Computed values

- Al1 Co2 Fe1 (space group Cmmm): EAM (force field) total energy with respect to the Cmcm structure -1.37 meV per atom
- Ge3Si3N8 (space group R3): PET-OMat-S (machine-learned potential) elastic constant C<sub>44</sub> 108.4 GPa
- Al2 Cu1 Ni2 Ru1 (space group P-4m2): DFT-PBE average DOS within approximately ±0.2 eV of the Fermi level 0.849 states/eV per atom
- CaF2-type NiSi<sub>2</sub>: DFT-PBEsol average DOS within approximately ±0.2 eV of the Fermi level 0.298 states/eV per atom, average Fermi velocity 6.650 10⁵ m/s, isotropic shear modulus μ (Hill approximation) 52.24 GPa, VRH-averaged elastic modulus E 141.2 GPa, elastic constant C<sub>11</sub> 198.5 GPa, elastic constant C<sub>12</sub> 138.7 GPa
- SnSi2O6 (space group C2), at 8 GPa: GLLB-SC electron band mass 0.52 mₑ
- Co2 K3 Na11 O9 (space group P3): PBE+U E<sub>form</sub> -1.40 eV atom⁻¹
- Ge1 O6 Si2 (space group C2), +1.6% (001) biaxial strain: DFT-PBE computed bandgap 4.50 eV
- hexagonal Sb<sub>2</sub>Te: DFT-PBE (remark: doubtful) average DOS within approximately ±0.2 eV of the Fermi level 0.088 states/eV per atom
- WTaGe2Si2 (space group P4mm): PET-MAD-S 1.6 (machine-learned potential) E<sub>form</sub> -0.14 eV atom⁻¹
- Mo1 O6 Te1 (space group P4/mmm), 2.5 GPa: PBE+U average DOS within approximately ±0.2 eV of the Fermi level 0.113 states/eV per atom
- BaTiO3 (space group Pm-3m), on the lattice of BaSnO3: HSEsol computed bandgap 2.85 eV [expt.: unstrained BaTiO3 (Pm-3m): band gap 3.41 eV (thermal gap from high-temperature equilibrium conductivity (above 600 C), conductivity minimum vs PO2)]
- Ca1 O6 Pb1 Ti2 (space group P4mm), under uniaxial strain of +1.2% in the [110] direction: DFT-PBEsol mean transverse strain ε<sub>trans</sub> -0.550 %
- trigonal Te (space group P3121), -1% biaxial strain in the (0001) plane: CHGNet 0.3.0 (machine-learned potential) (remark: doubtful: it relaxed to a cell whose proportions differ from the given one's by over 8%) volume per atom 37.9 Å^3/atom [expt.: unstrained Te (P3221): volume 33.77 Å³/atom (diffraction)]
- Ba2 Cu5 S6 Y1 (space group C2/m), +0.75% (100) biaxial strain: DFT-PBEsol computed direct band gap 1.106 eV
- Cd1 Hg1 S1 Te1 (space group P3m1), under uniaxial strain of +1.5% in the [11-20] direction: DFT-PBEsol (remark: without LO-TO splitting) highest optical phonon frequency at Γ 239 1/cm
- Co1 Cu2 Pd3 Sn6 (space group P-3m1), in the CoAg<sub>3</sub>Cu<sub>2</sub>Sn<sub>6</sub> lattice: DFT-PBEsol average nearest-neighbor distance ⟨d<sub>NN</sub>⟩ 2.665 angstrom, average nearest-neighbor distance at the 8-coordinate Pd site 2.769 angstrom
- Fe2 Mn1 Ni8 Pd1 (space group P4mm), under uniaxial strain of +1.5% in the [001] direction: DFT-PBE average DOS within approximately ±0.4 eV of the Fermi level 0.866 states/eV per atom, spin polarization near the Fermi level -43.36 %, max. atomic spin moment m<sub>s</sub> 3.365 μB, strain energy 1.214 meV per atom, σ (uniaxial, tension positive) 2.280 GPa
- w-BN (space group P6<sub>3</sub>mc), under uniaxial strain of +2% in the [0001] direction: DFT-PBEsol (remark: without LO-TO splitting) highest optical phonon frequency at Γ 1102 1/cm [expt.: unstrained BN (hexagonal, P63/mmc): highest zone-centre phonon 1370 cm⁻¹ (Lorentz oscillator parameters from literature infrared data)]
- rock-salt TiN (space group Fm-3m): DFT-PBE average DOS within approximately ±0.2 eV of the Fermi level 0.424 states/eV per atom
- HfSiO4 (space group Cmmm): PET-OMat-S+D3(BJ) (machine-learned potential) lowest zone-centre optic mode frequency (negative when imaginary) 135.3 1/cm
- Cu2 Ga2 S1 Se3 (space group P3m1): PBE+D3(BJ) E<sub>form</sub> -0.19 eV atom⁻¹
- Cr1 Si4 Ti1 (space group P2): DFT-PBE magnetization M 0.00 μB/atom
- Ga1 N6 Sc5 (space group P-6m2): PET-OMat-S (machine-learned potential) (remark: without LO-TO splitting) highest optical phonon frequency at Γ 656 1/cm
- As1 In2 P1 (space group P-4m2): DFT-PBE (remark: doubtful: the k-mesh, or the interpolation on it, may be too coarse) isotropic shear modulus μ (Hill approximation) 23.50 GPa, VRH-averaged elastic modulus E 61.53 GPa, elastic constant C<sub>11</sub> 86.38 GPa, elastic constant C<sub>12</sub> 33.03 GPa, Poisson's ratio (Hill) 0.309, Vickers hardness predicted by an empirical model 3.549 GPa